{"compound": "hexagonal SrLi6Zn4", "space_group": "P-6m2", "method": "HSE06", "volume per atom [Å³/atom]": 20}
{"compound": "V2W4C3N3", "space_group": "P3m1", "method": "PBEsol", "lowest optical phonon frequency at Γ (imaginary shown as negative) [cm^-1]": 79.45}
{"compound": "orthorhombic CrIrTe", "space_group": "Cmcm", "method": "r2SCAN+D3(BJ)", "volume per atom [Å³/atom]": 20}
{"compound": "monoclinic Ba2AlGeP", "space_group": "P2_1/m", "method": "PET-OMat-S (machine-learned potential)", "lowest optical phonon frequency at Γ (imaginary shown as negative) [cm^-1]": 47.20}
{"compound": "indium monotelluride-II", "system": "uniaxially strained by +2.4% along [111], zero transverse strain", "method": "r²SCAN", "average nearest-neighbor distance ⟨d_NN⟩ [Å]": 3.141, "minimum first-shell distance around In [Å]": 3.141, "longest center-to-vertex distance in the In coordination polyhedron [Å]": 3.141}
{"compound": "hexagonal SrCaPt6Al4", "space_group": "P6/mmm", "method": "HISS", "volume per atom [Å³/atom]": 18}
{"compound": "rhombohedral Mg2ZrTiO6", "space_group": "R3", "method": "HSEsol", "theoretical direct gap E_g,dir [eV]": 5.327, "median optical transition energy [eV]": 9.165}
{"compound": "orthorhombic MnBr2Cl", "space_group": "Ama2", "method": "HSE12", "maximum local spin moment [μ_B]": 4.163}
{"compound": "RbKNaBi", "space_group": "P63mc", "method": "PET-MAD-S 1.6 (machine-learned potential)", "volume per atom [Å³/atom]": 42}
{"compound": "orthorhombic Bi2Se3", "space_group": "Pnma", "system": "+1.5% uniaxial strain along [010], other dimensions held", "method": "PBEsol", "theoretical direct gap E_g,dir [eV]": 0.900, "experiment": "unstrained Bi2Se3 (tetradymite, R-3m): band gap = 0.27 eV (298 K)"}
{"compound": "rhombohedral Ge3Si4C3", "space_group": "R3m", "system": "under uniaxial strain of +1.5% in the [11-20] direction", "method": "r²SCAN", "average transverse strain [%]": -0.279}
{"compound": "monoclinic Sr5N2Se2", "space_group": "C2/m", "system": "at a pressure of 4 GPa", "method": "N12-SX", "theoretical VBM–CBM gap [eV]": 1.6}
{"compound": "trigonal Mo2Re2S3Te5", "space_group": "P3m1", "system": "at a pressure of 2 GPa", "method": "PBEsol", "N(E) within ~0.4 eV of E_F [states/eV per atom]": 0.466, "maximum local spin moment [μ_B]": 0.000}
{"compound": "tetragonal Fe6Co2MnNi", "space_group": "P4mm", "method": "r²SCAN", "theoretical VBM–CBM gap [eV]": 0.0}
{"compound": "A15 Ta3Au", "method": "PET-MAD-S 1.6 (machine-learned potential)", "formation energy from the elements [eV atom⁻¹]": 0.0}
{"compound": "monoclinic CaTe2O5", "space_group": "C2/c", "method": "PBEsol", "volume per atom [Å³/atom]": 16, "experiment": "CaTe2O5 (P21/c): volume = 16.87 Å³/atom (293 K, diffraction)"}
{"compound": "orthorhombic ZrV2C", "space_group": "Cmcm", "system": "biaxially strained by -2.4% in the (010) plane", "method": "PET-OMat-S (machine-learned potential)", "volume per atom [Å³/atom]": 13}
{"compound": "CeFe3B2", "space_group": "P6/mmm", "method": "r²SCAN", "remark": "doubtful: it relaxed to a cell whose proportions differ from the given one's by over 8%", "N(E) within ~0.2 eV of E_F [states/eV per atom]": 0.882, "spin polarization near the Fermi level [%]": -67.15, "maximum local spin moment [μ_B]": 1.694}
{"compound": "tetragonal potassium niobate", "system": "shear strain of +5.4% between the [110] and [001] directions", "method": "WC", "remark": "doubtful: the cells may differ in a second way, such as a distortion that only some of them made, so their differences needn't come from the stated change", "electron band mass [mₑ]": 0.54}
{"compound": "monoclinic Y3ScGa2Se6", "space_group": "Cm", "system": "biaxially strained by -0.8% in the (100) plane", "method": "r²SCAN", "volume per atom [Å³/atom]": 24}
{"compound": "trigonal Zr2TiSe3Te3", "space_group": "P3m1", "system": "at a pressure of 1.5 GPa", "method": "MGGAC", "theoretical VBM–CBM gap [eV]": 0.0}
{"compound": "ZrNbInC", "space_group": "P-3m1", "method": "MACE-MPA-0 (machine-learned potential)", "G_Hill [GPa]": 77.90, "E_Hill [GPa]": 198.3, "c11 [GPa]": 254.7, "c12 [GPa]": 99.27, "c13 [GPa]": 90.05, "c33 [GPa]": 242.7}
{"compound": "MoN", "space_group": "Pnma", "method": "r²SCAN", "volume per atom [Å³/atom]": 10, "experiment": "MoN (P63mc): volume = 10.01 Å³/atom (diffraction)"}
{"compound": "orthorhombic Gd2YMn4Sn4", "space_group": "Immm", "method": "HSE06", "remark": "not the ground state", "theoretical VBM–CBM gap [eV]": 0.0}